## trigonal Al<sub>4</sub>PBi<sub>2</sub>Sb (No. 156), neutral phosphorus vacancy defect (v<sub>P</sub>), vs. pure elements, 32 atoms/cell
r²SCAN results
formation energy E<sub>f</sub>: 3.50 eV

## tetragonal Pb<sub>4</sub>SnSe<sub>5</sub> (No. 139)
LDA results
volume per atom: 27.1 Å³/atom

## rocksalt PbS, (110) surface, d<sub>slab</sub> = 6.3 Å
GGA-PBE results
remark: doubtful: it includes the strain energy of another functional's geometry
surface formation energy: 0.55 J/m2

## monoclinic HfZrO<sub>4</sub> (No. 11), (001) surface, d<sub>slab</sub> = 14.3 Å
GGA-PBEsol results
remark: doubtful: the cells may differ in a second way, such as a distortion that only some of them made, so their differences needn't come from the stated change
IP: 5.77 eV

## B2 TiRu, (110) surface, d<sub>slab</sub> = 8.7 Å
r²SCAN results
E<sub>vac</sub> − E<sub>F</sub>: 4.66 eV

## tetragonal NaFeAs (No. 129), (100) surface, d<sub>slab</sub> = 9.7 Å
SCAN results
remark: doubtful
E<sub>vac</sub> − E<sub>F</sub>: 3.32 eV
observed: NaFeAs (P4/nmm): work function = 2.45 eV (on the (001) face, by laser photoemission, on a cleaved crystal)

## monoclinic Ga<sub>2</sub>Al<sub>3</sub>Sb<sub>5</sub> (No. 8), neutral aluminum vacancy defect (v<sub>Al</sub>) (site 1 of 3), vs. pure elements, 30 atoms/cell
LDA results
formation energy E<sub>f</sub>: 2.22 eV

## alpha-WO<sub>3</sub> (No. 130), neutral oxygen vacancy defect (v<sub>O</sub>) (next to 1 W), W-rich limit, 32-atom supercell
r2SCAN+rVV10 results
formation energy E<sub>f</sub>: 0.80 eV

## cubic Cs<sub>2</sub>SiF<sub>6</sub> (No. 225)
r²SCAN results
formation energy: -3.43 eV per atom
observed: formation enthalpy = -2801 kJ/mol (298 K)

## hexagonal InGaSe<sub>2</sub> (No. 186), 2D sheet, 4L
HSE06@PBE results
theoretical energy band gap: 1.17 eV

## R8 Si (R-3), (10-10) surface, 3.4 Å film, hydrogen-capped
r²SCAN results
electron affinity (EA): 2.64 eV

## monoclinic AgCu<sub>4</sub>Al<sub>5</sub> (No. 8), (010) surface, d<sub>slab</sub> = 4.1 Å
PBEsol+D3(BJ) results
remark: doubtful: it includes the strain energy of another functional's geometry
surface formation energy: 1.90 J/m2

## TaMo3N4, (10-10) film, about 7 Å thick, with P for the outermost N
r2SCAN+D3(BJ)+SOC results
E<sub>vac</sub> − E<sub>F</sub>: 5.06 eV

## tetragonal TaVRu<sub>2</sub> (No. 123)
GGA-PBE results
remark: doubtful: it includes the strain energy of another functional's geometry
formation energy: -0.26 eV per atom

## trigonal MgCdS<sub>2</sub> (No. 156)
GGA-PBEsol results
theoretical energy band gap: 1.90 eV

## trigonal ScInN<sub>2</sub> (No. 156), neutral nitrogen vacancy defect (v<sub>N</sub>) (next to 3 In and 1 Sc), biaxially strained by -2% in the (0001) plane, cell of 36 atoms
GGA-PBEsol results
mean radial shift ⟨Δr⟩ of the defect's first neighbours (negative if inward): -0.102 Å
maximum atomic displacement in the host lattice: 0.135 Å